When ZrSiS (P4/nmm) is measured, a = 3.546, c = 8.055 Å (tetragonal layered). GGA-PBE predicts that tetragonal zirconium silicon sulfide (ZrSiS) (P4/nmm, no. 129) has a unit-cell edge length a of 3.558 angstrom and a lattice parameter c of 8.127 angstrom.
GGA-PBEsol predicts that a neutral missing antimony atom (site 4 of 7) in monoclinic Al₃Ga₄Sb₇ (Cm, no. 8) (calculated in a cell of 42 atoms) has a calculated energy gap between occupied and unoccupied states of 0.000 eV.
GGA-PBEsol predicts that B substituting for Si in orthorhombic tridymite (SiO2) (C2221) (1 in 12) has a total spin magnetic moment of the cell of 1 μ_B and a largest on-site spin moment of 0.166 μ_B.
SCAN gives trigonal HfS₄Zr (P3̄m1, no. 164) a calculated max. energy gap near EF of 0.999 eV and a calculated energy gap between occupied and unoccupied states of 0.999 eV.
PET-OMAD-S (machine-learned potential) predicts that tetragonal Al₂NbRu (I4̄m2, no. 119) has a volume of 15.0 Å³ per atom.
DFT-LDA predicts that a neutral missing cadmium atom in zinc-blende cadmium telluride (cadmium-rich, 32 atoms/cell) has an energy of formation of 2.41 eV.
r2SCAN+rVV10 predicts that a two-dimensional structure of monoclinic Bi₂Sb₂Se₃Te₃ (Cm, no. 8) (2 layers thick) has a calculated Eg (direct) of 0.567 eV.
Experiment gives Ta2O5 (phase not stated) a band gap of 3.9 eV. GGA-PBE gives orthorhombic tantalum(V) oxide (Ta₂O₅) (Cmmm, no. 65) a calculated electronic band gap of 2.17 eV.
r2SCAN+D3(BJ) predicts that trigonal Mo₂SeTe₃ (P3m1, no. 156) has a unit-cell edge length a of 3.476 angstrom and a lattice parameter c of 13.82 angstrom.
GGA-PBEsol gives the (1 1 0) facet of tetragonal IrRuSi₂ (P4/mmm, no. 123) (t_film = 10.5 Å) a WF of 4.86 eV.
DFT-LDA predicts that the (10-10) surface of WAl5 (P6322) (8.4 Å film) has a WF of 4.38 eV.
PET-OMAD-S (machine-learned potential) gives a neutral Zn-on-In antisite in Ag6ZnIn (P4/mmm) (32-atom cell, from the pure elements) an energy of formation of 0.06 eV.
vdW-DF-cx gives Ga substituting for C in SiCO4 (C2221) (1 in 4) (remark: doubtful: it includes the strain energy of another functional's geometry) a substitution energy E_sub of 0.35 eV.
revPBE predicts that orthorhombic As₂Ga₃Sb (Imm2, no. 44) has a formation energy of -0.29 eV atom⁻¹.
GGA-PBE predicts that a two-dimensional structure of Hf₂S₃SeSn₂Te₄ has a formation energy of -0.62 eV atom⁻¹.
GGA-PBE predicts that an arsenic-for-tin substitution in orthorhombic Ge₇Sn (Pmm2, no. 25) (1-in-4 replacement) has a substitution energy E_sub of 0.29 eV.
GGA-PBEsol predicts that ZnAg (C2/m) (remark: doubtful: the cell and its end members may not have kept one structure) has an alloy formation energy referenced to the P63/mmc phases of zinc and silver of -69.52 meV/atom.
MACE-MPA-0 (machine-learned potential) gives Na2MnCl4 (Pbam) a formation energy of -1.62 eV atom⁻¹.
TPSS gives a neutral germanium antisite on the tin site in hexagonal Ge₃Sn (P6₃mc, no. 186) (calculated in a cell of 32 atoms) a density of states within about 0.4 eV of the Fermi energy of 0.095 states/eV per atom.
HSE06@PBE gives a sheet of In2BrCl a calculated electronic band gap of 2.90 eV.
PET-OMat-S+D3(BJ) (machine-learned potential) gives a sheet of SnSSe (P21/m) (1 layer) a formation energy of -0.37 eV atom⁻¹.
PET-OMAD-S (machine-learned potential) gives orthorhombic Si₂TiZr (Pmn2₁, no. 31) a volume of 15.9 Å³ per atom.
GGA-PBEsol gives the (0 0 1) facet of monoclinic AuITe (P2₁/c, no. 14) (t_film = 14.3 Å) a γ_surf of 0.25 J/m^2.
GGA-PBE predicts that tetragonal C₄Cd₂GaInSc₂ (I4̄2m, no. 121) has a formation energy of 0.67 eV atom⁻¹.
GGA-PBE gives tetragonal FeMnNi₂ (P4mm, no. 99) a formation energy of 0.04 eV atom⁻¹.
DFT-LDA gives monoclinic As₃Bi₂I₃Sc₂ (C2/m, no. 12) (remark: doubtful: it includes the strain energy of another functional's geometry) a formation energy of -0.80 eV atom⁻¹.
DFT-LDA gives Ge3Si3N8 (Pm) a formation energy of -1.01 eV atom⁻¹.
GGA-PBEsol gives a neutral Ti-on-Zr antisite in HfZrTiN3 (Imm2) (30-atom cell) a density of states within about 0.4 eV of the Fermi energy of 0.394 states/eV per atom.
As measured, bulk In2O3 (corundum type, R-3c) has a band gap of 3.0 eV (approximate). HSE06@PBE predicts that the (0001) facet of corundum-type indium sesquioxide (R3̄c, no. 167) (t_film = 7.3 Å) has a calculated electronic band gap of 2.99 eV.
GGA-PBE predicts that the neutral tantalum self-interstitial in monoclinic NbPdS₆Ta (Cm, no. 8) (supercell size: 27 atoms, reference: pure elements) (remark: doubtful: it includes the strain energy of another functional's geometry) has an energy of formation of -0.36 eV.
In experiments on Ga2O3 (C2/m), the electron affinity is 4 eV (approximate). r2SCAN+rVV10 gives the (0001) facet of alpha-gallia (R3̄c, no. 167) (t_film = 4.5 Å) an E_vac − E_CBM of 3.48 eV.
GGA-PBE predicts that a gallium-for-germanium substitution in rhombohedral GeIn₂O₆Zn (R3̄, no. 148) (1-in-4 replacement) has a unit-cell edge length a of 5.423 angstrom, a lattice parameter c of 13.78 angstrom, an average bond length at the dopant site (6 nearest neighbors) of 2.015 angstrom and a per-atom volume change ΔV/V0 of 0.693 %.